Crystal & Space group & Case & Functional & Remark & Result & experiment \\
\hline
monoclinic ordered Ge$_{1.5}$Sn$_{1.5}$N$_{4}$ & Pm & +2% uniaxial deformation along [001] & PBE & - & longest distance from N to its first shell of neighbours 2.111 Å; mean transverse strain -0.639 % & - \\
trigonal ordered HgS$_{0.5}$Te$_{0.5}$ & P3m1 & (0001) biaxial strain, ε = +1% & Stillinger-Weber (force field) & - & lowest optical phonon at the zone centre (negative if imaginary) 45.05 cm⁻¹ & - \\
MoO3 & - & sheet, -1% biaxial strain in its plane & PBEsol & - & electron affinity 6.9 eV & - \\
PdCo2NiO4 & P2/m & -0.75% biaxial strain in the (100) plane & optB88-vdW & doubtful & density of states within about 0.2 eV of the Fermi level 0.232 states/eV per atom & - \\
rhombohedral GaAl$_{2}$B$_{2}$N$_{5}$ & R3m & ordering with R3m symmetry, 12% of pairs unlike & r2SCAN & - & volume 9 Å³/atom & - \\
orthorhombic Co$_{3}$Ni$_{5}$B$_{4}$ & Amm2 & (001) biaxial strain, ε = -3% & PBE & - & density of states within about 0.4 eV of the Fermi level 0.854 states/eV per atom; spin polarisation near the Fermi level -24.80 %; largest spin moment on one atom 0.812 μB; energy relative to the unstrained cell 23.74 meV/atom; mean in-plane stress, positive in tension -14.67 GPa & - \\
tetragonal LaYAl$_{2}$O$_{6}$ & P4/mmm & - & PBE & - & lowest optical phonon at the zone centre (negative if imaginary) -171.6 cm⁻¹ & - \\
orthorhombic ordered Hf$_{0.5}$Zr$_{0.25}$Ti$_{0.25}$N & Cmmm & under 2 GPa & LDA & - & calculated band gap 0.0 eV & - \\
monoclinic Al$_{6}$AsSb$_{5}$ & Cm & - & rSCAN & doubtful: it includes the strain energy of another functional's geometry & formation energy -0.3 eV/atom & - \\
orthorhombic VTaO$_{4}$ & Cmmm & (100)-plane biaxial strain: +1%, cell clamped out of plane & PBE & - & density of states within about 0.2 eV of the Fermi level 0.537 states/eV per atom; spin polarisation near the Fermi level 97.49 %; largest spin moment on one atom 1.786 μB; energy relative to the unstrained cell 3.204 meV/atom; mean in-plane stress, positive in tension 4.662 GPa & - \\
tetragonal ordered ZnS$_{0.5}$Se$_{0.5}$ & P$\bar{4}$m2 & - & HSE06@PBE & - & calculated smallest direct gap 2.744 eV & - \\
monoclinic ordered W$_{0.5}$Mo$_{0.5}$O$_{3}$ & Pm & shear strain of +2.25% between the [100] and [010] directions & HSE06@PBE & - & calculated band gap 3.0 eV & - \\
cubic titanium monoarsenide & Fm$\bar{3}$m & (001) biaxial strain, ε = -3% & PET-OMat-S (machine-learned potential) & without LO-TO splitting & highest zone-center phonon 309 cm-1 & - \\
NaCl-type rubidium bromide & - & - & AM05 & - & electron effective mass 0.39 m_e & - \\
γ-copper monobromide & - & +2% uniaxial deformation along [111] & GFN1-xTB (tight binding) & without LO-TO splitting & highest zone-center phonon 168 cm-1 & unstrained CuBr (F-43m): highest zone-centre phonon = 138 cm⁻¹ (single crystal, 80 K, Raman) \\
InAlSb2 & Pmn21 & - & PBEsol & without LO-TO splitting & highest zone-center phonon 304 cm-1 & - \\